PBE+D3(BJ) predicts that wurtzite HgS (space group P63mc) has a frequency of the lowest Γ-point optical mode (negative values denote imaginary frequencies) of 21.63 cm^-1. DFT (PBEsol) predicts that a free-standing 2D crystal of Bi2 Cd1 Se4 has an EA of 5.02 eV. PET-OMat-S (machine-learned potential) predicts that Co2 Fe2 Pd3 (space group No. 107) has a formation energy per atom of -0.02 eV per atom. MACE-MPA-0 (machine-learned potential) predicts that 3C-SiC (space group F-43m) (+2.4% uniaxial strain along [001], other dimensions held) has a strain energy of 6.387 meV/atom and a tension-positive uniaxial stress of 8.053 GPa. PET-OMAD-S (machine-learned potential) predicts that As1 In4 N3 (space group No. 38) (+2% biaxial strain in the (010) plane, other dimensions held) has a strain energy of 9.408 meV/atom and an avg. in-plane stress (+ = tension) of 3.944 GPa. PET-MAD-S 1.6 (machine-learned potential) predicts that Cl6 Cs4 Zn1 (space group No. 229) has an average volume per atom of 41.9 Å³/atom. DFT (PBEsol) gives Cr1 P2 (space group No. 191) (remark: not the ground state; without LO-TO splitting) an ω_max(Γ) of 261 cm^-1. DFT (PBEsol) gives HgZnSeTe (space group P3m1) a density ρ of 6.923 g/cc, a nearest-neighbor distance averaged over all atoms of 2.593 Å, a cell length a of 4.280 Å, a c of 7.145 Å and an average distance from the Hg site to its 4 nearest neighbors of 2.727 Å. DFT (PBE) predicts that O4 Ru1 Ta1 (space group No. 65) has a net spin moment of 0.07 μ_B/atom. TPSS gives GeTiO3 (space group Pm-3m) a calculated band-gap energy of 2.05 eV. DFT (PBEsol) gives Au1 B1 Se2 (space group No. 156) a formation energy per atom of 0.24 eV per atom. DFT (r2SCAN) gives a free-standing 2D crystal of ordered W0.5Mo0.5O3 a calculated Eg (direct) of 2.610 eV. PBE+D3(BJ) gives 2H-WSe2 (-3.6% uniaxial strain along [0001]) (remark: without LO-TO splitting) an ω_max(Γ) of 309 cm^-1. In the lab, unstrained WSe2 (P63/mmc) shows a highest zone-centre phonon of 310 cm⁻¹ (resonant Raman scattering). GW (G₀W₀@PBE) predicts that smithsonite (ZnCO3) (space group R-3c) (+1.6% biaxial strain in the (0001) plane) has a calculated band-gap energy of 6.16 eV. DFT-LDA gives Sr2ZrHfO6 (space group Pmm2) a calculated Eg (direct) of 3.720 eV. PBE+U gives F8 Li2 Mn1 Zr1 (space group No. 82) a net spin moment of 0.42 μ_B/atom. DFT (PBE) predicts that TiVO4 (space group I-4m2) (+1% uniaxial strain along [001]) has an average transverse strain of -0.285 %. WC predicts that a free-standing 2D crystal of F3 Ti1 (-1% biaxial strain in its plane) has a N(E) within ~0.2 eV of EF of 0.997 states/eV per atom, a spin polarisation in the vicinity of the Fermi level of 100 % and a maximum atom-resolved spin moment of 0.716 μB. DFT (PBEsol) gives ordered Ge0.5Si0.5O2 (space group No. 4) (+1.6% uniaxial strain along [001], other dimensions held) a shortest Si–X distance (X in the first shell) of 1.619 Å and a maximum first-shell Si–neighbour separation r_max of 1.631 Å. GW (G₀W₀@PBEsol) predicts that K1 Li1 N2 Sn1 (space group No. 115) (+0.5% biaxial strain in the (100) plane) has a calculated Eg (direct) of 1.375 eV. DFT (PBEsol) predicts that MnP-type FeAs (remark: doubtful) has a N(E) within ~0.2 eV of EF of 0.343 states/eV per atom. DFT (r2SCAN) predicts that MnFe2Ge (space group R-3m) has a net spin moment of 0.82 μ_B/atom. When MnFe2Ge (alloy, P63/mmc) is measured, the saturation moment per atom is 1.275 μB (10 K, SQUID magnetometry up to 5 T). DFT (PBEsol) gives pyrite-type CdSe2 (space group No. 205) (+1% biaxial strain in the (001) plane) an average volume per atom of 24.3 Å³/atom. HSE06@PBE gives In1 P1 S4 (space group No. 82) (at 3 GPa) a calculated band-gap energy of 3.25 eV. In experiments on In1 P1 S4 (I-4) at ambient pressure, the band gap is 3.44 eV. DFT (PBE) predicts that Cr1 Fe1 Lu1 O4 (space group No. 160) (+3.6% uniaxial strain along [0001]) has an average transverse strain of -0.999 %. DFT-LDA gives rock-salt CdTe (space group Fm-3m) a formation energy per atom of -0.23 eV per atom. Experiment gives CdTe (F-43m) a formation enthalpy of -0.5317 eV/atom (298 K). DFT-LDA predicts that ReWMo2S8 (space group P-6m2) has a N(E) within ~0.4 eV of EF of 0.251 states/eV per atom. PET-OMAD-S (machine-learned potential) predicts that Cu6 In1 Sn1 (space group No. 123) (+1% biaxial strain in the (001) plane) has a strain energy of 0.817 meV/atom and an avg. in-plane stress (+ = tension) of 0.910 GPa. DFT (PBEsol) gives YAlN2 (space group C2/m) a hole conductivity effective mass (directional harmonic mean) of 1.030 m₀. DFT (PBE) predicts that K2Ag2SeTe (space group P4mm) has a calculated Eg (direct) of 0.635 eV. DFT-LDA predicts that Ag1 Cl4 In1 (space group No. 12) (+0.75% biaxial strain in the (100) plane) has a frequency of the lowest Γ-point optical mode (negative values denote imaginary frequencies) of 35.36 cm^-1. rev-vdW-DF2 gives ordered In0.5Ga0.5Se (space group No. 156) (-3% uniaxial strain along [11-20]) a cell length a of 3.912 Å, a c of 33.05 Å, a density ρ of 5.297 g/cc, a nearest-neighbor distance averaged over all atoms of 2.562 Å, a shortest In–X distance (X in the first shell) of 2.630 Å and a maximum first-shell In–neighbour separation r_max of 2.794 Å.